K2PbIF6 (space group Fm-3m, No. 225); DFT-r2SCAN; density: 3.607 g/cm³; mean distance to the nearest neighbour: 2.457 Å; lattice constant a: 9.896 Å; mean distance from the I site to its 6 nearest neighbours: 2.851 Å
NaAlPb (space group P4/nmm); DFT-PBEsol; density: 5.466 g/cm³; mean distance to the nearest neighbour: 3.019 Å; lattice constant a: 4.457 Å; lattice constant c: 7.866 Å; mean distance from the Pb site to its 4 nearest neighbours: 2.893 Å
ordered TlBr0.5I0.5 (space group P4/mmm, No. 123); DFT-PBE; density: 7.047 g/cm³; mean distance to the nearest neighbour: 3.582 Å; lattice constant a: 4.175 Å; lattice constant c: 8.320 Å; mean distance from the Tl site to its 14 nearest neighbours: 3.852 Å
titanium sulfide Ti3S2 (space group R32, No. 155); DFT-PBE; density: 4.165 g/cm³; mean distance to the nearest neighbour: 2.415 Å; lattice constant a: 5.435 Å; lattice constant c: 9.711 Å; mean distance from the Ti site to its 8 nearest neighbours: 2.779 Å
HgCd2O3 (space group Cm); DFT-PBE; density: 7.444 g/cm³; mean distance to the nearest neighbour: 2.234 Å; lattice constant a: 13.38 Å; lattice constant b: 3.716 Å; lattice constant c: 8.738 Å; β of the conventional cell: 103.5 °
strontium titanium ruthenium oxide Sr2TiRuO6 (space group I4/m, No. 87); DFT-PBE; density: 5.673 g/cm³; mean distance to the nearest neighbour: 2.111 Å; lattice constant a: 5.573 Å; lattice constant c: 7.919 Å; mean distance from the Ti site to its 6 nearest neighbours: 1.968 Å
Fe-Ni compound FeNi (space group R-3m, No. 166); DFT-PBEsol; density: 8.845 g/cm³; mean distance to the nearest neighbour: 2.470 Å; lattice constant a: 2.470 Å; lattice constant c: 12.21 Å; mean distance from the Fe site to its 12 nearest neighbours: 2.477 Å [lab value: FeNi (tetrataenite, P4/mmm): density 8.28 g/cm³]
Fe-Co-Pd compound Fe2Co3Pd3 (space group P-4m2, No. 115); DFT-PBEsol; density: 10.14 g/cm³; mean distance to the nearest neighbour: 2.553 Å; lattice constant a: 3.696 Å; lattice constant c: 7.287 Å; mean distance from the Pd site to its 12 nearest neighbours: 2.614 Å
niobium arsenide (NbAs) (space group I4_1md, No. 109); DFT-PBE; density: 7.858 g/cm³; mean distance to the nearest neighbour: 2.632 Å; lattice constant a: 3.472 Å; lattice constant c: 11.77 Å; mean distance from the As site to its 6 nearest neighbours: 2.636 Å [lab value: density 7.93 g/cm³ (tetragonal), a = 3.453, c = 11.672 Å]
NbMo2VS8 (space group P-6m2); PBE+D3(BJ); density: 4.708 g/cm³; mean distance to the nearest neighbour: 2.401 Å; lattice constant a: 3.185 Å; lattice constant c: 23.77 Å; mean distance from the Nb site to its 6 nearest neighbours: 2.441 Å
scandium indium nitride Sc2InN3 (space group P-3m1, No. 164); DFT-r2SCAN; density: 5.752 g/cm³; mean distance to the nearest neighbour: 2.266 Å
Re4S2SeTe5 (space group P3m1, No. 156); rev-vdW-DF2; density: 9.630 g/cm³; mean distance to the nearest neighbour: 2.586 Å; lattice constant a: 3.343 Å; mean distance from the Re site to its 6 nearest neighbours: 2.630 Å
Ga3AlP2As2 (space group Fmm2); DFT-PBE; density: 4.185 g/cm³; mean distance to the nearest neighbour: 2.417 Å; lattice constant a: 7.950 Å; lattice constant b: 7.951 Å; lattice constant c: 22.50 Å
ordered Hg0.75Zn0.25 (space group Fm-3m, No. 225); DFT-PBEsol; density: 12.82 g/cm³; mean distance to the nearest neighbour: 3.039 Å; lattice constant a: 7.019 Å; shortest distance from Hg to another atom: 3.039 Å
ordered PbS0.4Se0.6 (space group R-3m, No. 166); DFT-PBE; density: 7.705 g/cm³; mean distance to the nearest neighbour: 3.050 Å; lattice constant a: 4.335 Å; lattice constant c: 53.11 Å; mean distance from the Pb site to its 6 nearest neighbours: 3.066 Å
tantalum nickel germanide TaNiGe (space group P4/nmm, No. 129); DFT-PBE; density: 10.93 g/cm³; mean distance to the nearest neighbour: 2.507 Å; lattice constant a: 3.841 Å; lattice constant c: 6.434 Å; mean distance from the Ni site to its 9 nearest neighbours: 2.684 Å
lead tin germanide PbSnGe2 (space group P3m1, No. 156); DFT-PBE; density: 6.209 g/cm³; mean distance to the nearest neighbour: 2.722 Å; lattice constant a: 4.467 Å; lattice constant c: 21.88 Å; mean distance from the Sn site to its 4 nearest neighbours: 2.712 Å
yttrium orthoferrite (YFeO3) (space group Pm-3m, No. 221); DFT-PBE; density: 5.956 g/cm³; mean distance to the nearest neighbour: 2.043 Å; lattice constant a: 3.774 Å; mean distance from the Fe site to its 6 nearest neighbours: 1.887 Å [lab value: YFeO3 (perovskite, Pnma): density 5.667 g/cm³ (from unit-cell volume)]
NbPtSiP (space group P4/nmm, No. 129); DFT-PBEsol; density: 9.630 g/cm³; mean distance to the nearest neighbour: 2.568 Å; lattice constant a: 3.631 Å; lattice constant c: 9.081 Å; mean distance from the Nb site to its 12 nearest neighbours: 2.843 Å
Ru-Ta-Sn compound Ru2TaSn (space group Fm-3m, No. 225); DFT-PBEsol; density: 13.22 g/cm³; mean distance to the nearest neighbour: 2.735 Å; lattice constant a: 6.317 Å; mean distance from the Ta site to its 8 nearest neighbours: 2.735 Å
BaZnF2Cl2 (space group R-3m, No. 166); DFT-PBEsol; density: 3.752 g/cm³; mean distance to the nearest neighbour: 2.295 Å; lattice constant a: 5.141 Å; lattice constant c: 18.07 Å; mean distance from the Zn site to its 2 nearest neighbours: 2.130 Å
cobalt aluminide (CoAl) (space group R-3m, No. 166), antiferromagnetic order between adjacent (10-11) planes; DFT-PBE; density: 5.833 g/cm³; mean distance to the nearest neighbour: 2.488 Å [lab value: CoAl (Pm-3m): density 6.07 g/cm³ (pycnometric)]
In3AlP3Sb (space group Amm2); DFT-PBE; density: 4.468 g/cm³; mean distance to the nearest neighbour: 2.518 Å; lattice constant a: 4.266 Å; lattice constant b: 8.477 Å; lattice constant c: 12.05 Å; mean distance from the In site to its 4 nearest neighbours: 2.635 Å
vacancy-ordered double perovskite Rb2SnCl6 (space group Fm-3m), -1.5% uniaxial strain along [110]; DFT-PBEsol; density: 3.259 g/cm³; mean distance to the nearest neighbour: 2.683 Å; shortest distance from Cl to its first shell of neighbours: 2.443 Å; longest distance from Cl to its first shell of neighbours: 2.449 Å; mean transverse strain: 0.392 %
Rh2O3(II)-type gallium(III) oxide; DFT-PBE; density: 6.324 g/cm³; mean distance to the nearest neighbour: 1.965 Å; lattice constant a: 7.465 Å; lattice constant b: 5.079 Å; lattice constant c: 5.192 Å; mean distance from the Ga site to its 6 nearest neighbours: 2.040 Å [lab value: Ga2O3 (α (corundum type), R-3c): density 6.4762 g/cm³ (297 K, X-ray density)]
Sn2Se3Te (space group Pmn21); PBE+D3(BJ); density: 5.891 g/cm³; mean distance to the nearest neighbour: 2.692 Å; lattice constant a: 4.293 Å; lattice constant b: 11.50 Å; lattice constant c: 6.870 Å; mean distance from the Sn site to its 6 nearest neighbours: 2.966 Å
Sr3SeTe2 (space group P-6m2, No. 187); DFT-r2SCAN; density: 4.633 g/cm³; mean distance to the nearest neighbour: 3.276 Å; lattice constant a: 4.557 Å; lattice constant c: 11.90 Å; mean distance from the Sr site to its first shell of neighbours: 3.340 Å
AgGaSeS (space group I2_12_12_1, No. 24); DFT-PBE; density: 4.994 g/cm³; mean distance to the nearest neighbour: 2.428 Å; lattice constant a: 5.824 Å; lattice constant b: 5.995 Å; lattice constant c: 10.99 Å; mean distance from the Ga site to its 4 nearest neighbours: 2.400 Å
tungsten dioxide (WO2) (space group P2_1/c, No. 14); DFT-PBE; density: 11.73 g/cm³; mean distance to the nearest neighbour: 2.038 Å; lattice constant a: 4.844 Å; lattice constant b: 4.558 Å; lattice constant c: 5.744 Å; β of the conventional cell: 105.5 ° [lab value: density 10.82 g/cm³ (δ, theoretical (X-ray) density), a = 4.86, c = 2.77 Å (distorted rutile, rutile-type subcell of distorted structure, on the paper's own axes)]
nickel cadmium zinc selenide NiCd2ZnSe4 (space group Pm, No. 6); DFT-PBE; density: 5.388 g/cm³; mean distance to the nearest neighbour: 2.483 Å; lattice constant a: 6.823 Å; lattice constant b: 4.152 Å; lattice constant c: 7.231 Å; β of the conventional cell: 90.37 °
Co-Cu-Al compound CoCu2Al (space group P4/mmm, No. 123); DFT-PBE; density: 7.194 g/cm³; mean distance to the nearest neighbour: 2.513 Å; lattice constant a: 3.007 Å; lattice constant c: 5.438 Å; mean distance from the Co site to its 14 nearest neighbours: 2.678 Å
cubic SrVO3, antiferromagnetic order between adjacent (001) planes; DFT-PBE; density: 5.367 g/cm³; mean distance to the nearest neighbour: 2.091 Å